Computed values

RbMnSe2 (I-4m2, no. 119) by AM05 -> average volume per atom 28 A^3/atom
YRhPdIn (F-43m, no. 216) by LDA -> average volume per atom 18 A^3/atom
La6MoO12 (R-3, no. 148), P = 2 GPa by PBEsol -> average volume per atom 15 A^3/atom
TiNiGa (P-62m) by r2SCAN -> average volume per atom 14 A^3/atom [experiment: volume 14.08 Å³/atom (diffraction)]
orthorhombic-I zirconia by PET-OMat-S (machine-learned potential) -> average volume per atom 12 A^3/atom [experiment: ZrO2 (P21/c): volume 11.72 Å³/atom (diffraction)]
1T-TiTe2 (P-3m1) by optB88-vdW -> average volume per atom 28 A^3/atom [experiment: volume 26.76 Å³/atom (diffraction)]
chalcopyrite zinc germanium arsenide (I-42d, no. 122), -2% [100] uniaxial strain by r2SCAN -> average volume per atom 22 A^3/atom [experiment: unstrained ZnGeAs2 (I-42d): volume 22.40 Å³/atom (diffraction)]
TiVSi (P4/nmm, no. 129), -2% [100] uniaxial strain by r2SCAN -> average volume per atom 14 A^3/atom
hexagonal close-packed titanium, +1% [11-20] uniaxial strain by MEAM (force field) -> average volume per atom 18 A^3/atom [experiment: unstrained Ti (P63/mmc): volume 17.64 Å³/atom (diffraction)]
bismuth niobate (BiNbO4) (I41/a, no. 88) by r2SCAN -> average volume per atom 13 A^3/atom [experiment: BiNbO4 (P-1): volume 13.55 Å³/atom (diffraction)]
InAl3P4 (Amm2, no. 38), P = 6 GPa by LDA -> average volume per atom 20 A^3/atom
Cu2In2SO3 (Cm, no. 8) by LDA -> average volume per atom 14 A^3/atom
MgCdSi2SbP3 (P1) by r2SCAN -> average volume per atom 23 A^3/atom
Rb2NaInBr4 (P2/m, no. 10) by r²SCAN+rVV10+SOC -> average volume per atom 35 A^3/atom
MgCdSi2Sb3P (P1, no. 1) by PBEsol -> average volume per atom 27 A^3/atom
Ga2AlBP4 (R3m), -0.75% biaxial strain in the (11-20) plane by r2SCAN -> average volume per atom 18 A^3/atom
Cd2PbS2Te (P3m1, no. 156) by TPSSh -> average volume per atom 32 A^3/atom
SnGeC (F222, no. 22) by LDA -> average volume per atom 18 A^3/atom
Heusler YCu2In (Fm-3m) by HSE12s -> average volume per atom 18 A^3/atom [experiment: volume 17.98 Å³/atom (diffraction)]
orthorhombic copper germanium selenide, (001) plane strained biaxially by +1% by PBEsol -> average volume per atom 21 A^3/atom [experiment: unstrained Cu2GeSe3 (Cc): volume 21.48 Å³/atom (293 K, diffraction)]
Ca2RhCuN (P4/mmm, no. 123) by r²SCAN+D3(BJ)-ATM -> average volume per atom 18 A^3/atom
BaAgGa3 (I4mm, no. 107) by r2SCAN -> average volume per atom 23 A^3/atom
LaAlSeS (Pm, no. 6), (001) plane strained biaxially by -0.8% by PET-OMAD-S (machine-learned potential) -> average volume per atom 23 A^3/atom
Cu2HfBr6 (R-3, no. 148) by r2SCAN -> average volume per atom 28 A^3/atom
La2NiPd (P4/mmm, no. 123) by PBEsol -> average volume per atom 22 A^3/atom
In2HgTe2 (P21/m) by PBEsol -> average volume per atom 30 A^3/atom
MgSiAsP (I212121, no. 24) by PET-OMAD-S (machine-learned potential) -> average volume per atom 22 A^3/atom
HfSnS2Se2 (Cm) by rVV10 -> average volume per atom 25 A^3/atom
Zn2SnGeO6 (R3, no. 146) by r2SCAN -> average volume per atom 11 A^3/atom
barium aluminate (BaAl2O4) (I41/a, no. 88) by PBEsol -> average volume per atom 13 A^3/atom [experiment: BaAl2O4 (P6322): volume 14.82 Å³/atom (diffraction)]
Ti4N3 (Cmmm, no. 65) by GFN1-xTB (tight binding) -> average volume per atom 10 A^3/atom
NdOs2Al2B (P4/mmm, no. 123) by TM (remark: doubtful: the cell isn't fully relaxed) -> average volume per atom 16 A^3/atom